With PBEsol, we obtain for NiGe2 in Cmce a V/N of 14.7 Å³/atom.

Experimentally, SrZrO3 (Pnma) has a volume of 13.79 Å³/atom (diffraction). Calculations on SrZrO3 (strontium zirconate) in P4mm, tetragonal with PBEsol yield a V/N of 14.2 Å³/atom.

When unstrained CaF2 (fluorite, Fm-3m) is measured, the band gap is 12.0 eV. With HSE06@PBE, we obtain for CaF2 in Pmc21 (+3.38% shear strain between [100] and [010]) a theoretical E_g of 8.61 eV.

Calculations on GeSi5 in P2/m, monoclinic with PBEsol yield a theoretical E_g of 0.44 eV.

Calculations on PdCoO2 delafossite with PBE (remark: doubtful) yield a density of states N(E) averaged over approximately E_F ± 0.2 eV of 0.184 states/eV per atom and a ⟨v_F⟩ of 4.693 10⁵ m/s.

Calculations on gamma-Nb4N3 in I4/mmm, tetragonal with PBEsol yield a V/N of 11.6 Å³/atom.

Calculations on LiAlO2 (lithium aluminate) in P41212, tetragonal (-0.8% biaxial strain in the (001) plane) with PBE0@PBE yield a theoretical E_g^dir of 7.258 eV.

Calculations on the lead antimonide PbSb in P6/mmm, hexagonal (on the lattice of SnSb) with WC yield a density of states N(E) averaged over approximately E_F ± 0.2 eV of 0.531 states/eV per atom and a ⟨v_F⟩ of 13.48 10⁵ m/s.

Calculations on the gold vanadium oxide AuVO2 in R-3m, rhombohedral with PBE+D3(BJ) yield a magnetic moment per atom of 0.25 μB/atom.

With SevenNet-0 (machine-learned potential), we obtain for the molybdenum hafnium carbide MoHfC2 in P-3m1, trigonal a V/N of 11.8 Å³/atom.

In experiments on unstrained YZn (Pm-3m), the Debye temperature is 306.8 K (single crystal, from elastic constants, single-crystal elastic constants). With PET-OMat-S (machine-learned potential), we obtain for YZn in Pm-3m (on the lattice of YCu) a polycrystalline longitudinal sound velocity of 4.642 km/s, a polycrystalline transverse sound velocity of 2.503 km/s and a Debye temperature derived from elastic moduli of 301.9 K.

With WC, we obtain for TaOsAuZn in P4mm (at 8 GPa) a theoretical E_g of 0.00 eV.

Calculations on intermetallic La5Pb3 in P63/mcm, hexagonal with PBE+D3(BJ) yield a density of states N(E) averaged over approximately E_F ± 0.4 eV of 1.054 states/eV per atom.

Calculations on CaZn3O4 in Amm2 with MACE-MPA-0 (machine-learned potential) yield a V/N of 14.3 Å³/atom.

As measured, unstrained Si (4-layer polytype, P63/mmc) has a highest zone-centre phonon of 516 cm⁻¹ (powder, Raman at room temperature). Calculations on lonsdaleite silicon (+3.6% biaxial strain in the (0001) plane, other dimensions held) with spline MEAM (force field) (remark: without LO-TO splitting) yield a highest Γ-point phonon frequency of 461 1/cm.

With PBEsol, we obtain for a free-standing 2D crystal of bismuth vanadium bromide BiVBr6 (+2% uniaxial strain along a shortest lattice vector) an EA of 5.44 eV.

With PBE, we obtain for the sodium silver fluoride Na3Ag2F5 in Immm, orthorhombic (+2% uniaxial strain along [001]) an energy difference ΔE with respect to the unstrained lattice of 0.766 meV per atom and an axial stress under uniaxial loading (tensile positive) of 0.883 GPa.

Calculations on a free-standing 2D crystal of PbCl2 (lead chloride) (on the lattice of PbBr2) with HSE06@PBE yield an ionisation energy of 8.03 eV.

With LDA, we obtain for intermetallic LaAl6 in Pm-3m, cubic (remark: doubtful: the average over energy may be far from the value at the Fermi level itself, and can even change the other way) a density of states N(E) averaged over approximately E_F ± 0.2 eV of 1.788 states/eV per atom.

Calculations on a sheet of ZrPtSe2Te2 with r²SCAN (remark: doubtful) yield an ionisation energy of 4.74 eV.

Calculations on intermetallic CoSn in Pm-3m, cubic with LDA yield a V/N of 14.4 Å³/atom.

With r2SCAN+rVV10, we obtain for Ga4Se3S in P3m1 a theoretical E_g of 1.37 eV.

With r2SCAN+rVV10, we obtain for the cobalt titanium fluoride CoTiF6 in Fm-3m, cubic (remark: not the ground state) a magnetic moment per atom of 0.38 μB/atom.

Measurements on unstrained Ga0.5In0.5As (alloy, F-43m) find a band gap of 0.75 eV. With PBE, we obtain for CuPt-ordered InGaAs2 in R3m (+3.6% biaxial strain in the (0001) plane) (remark: doubtful: the gap is so narrow that the bands may be crossed or inverted) a theoretical E_g of 0.10 eV.

With LAK, we obtain for ordered VSe0.5S0.5 in C2/m, monoclinic a density of states N(E) averaged over approximately E_F ± 0.2 eV of 0.883 states/eV per atom.

With PBEsol, we obtain for the titanium tantalum cobalt silicide TiTaCo2Si2 in Pmn21, orthorhombic a V/N of 12.8 Å³/atom.

Calculations on Hf3Ti5Si8 in Pmm2 with r²SCAN yield a d_max from Hf to its first coordination shell of 3.060 angstrom.

Calculations on the titanium vanadium ruthenium oxide TiV2RuO6 in R3, rhombohedral with PBEsol yield a density of states N(E) averaged over approximately E_F ± 0.2 eV of 0.487 states/eV per atom, a spin polarization near the Fermi level of 70.63 % and a maximum local spin moment of 1.316 μ_B.

With SevenNet-l3i5 (machine-learned potential), we obtain for GeTiO3 in Pm-3m a V/N of 11.7 Å³/atom.

Measurements on unstrained SnO2 (P42/mnm) find a volume of 11.92 Å³/atom (diffraction). With LDA, we obtain for scrutinyite-type tin dioxide (-2% biaxial strain in the (010) plane) a V/N of 11.6 Å³/atom.

Calculations on ordered Hg0.5Zn0.5S in P3m1, trigonal (+1% biaxial strain in the (10-10) plane) with PBEsol yield an energy difference ΔE with respect to the unstrained lattice of 1.354 meV per atom and a mean biaxial stress (tension positive) of 1.034 GPa.

Calculations on WMo3Se8 in Pmm2 with LDA yield a theoretical E_g^dir of 1.165 eV.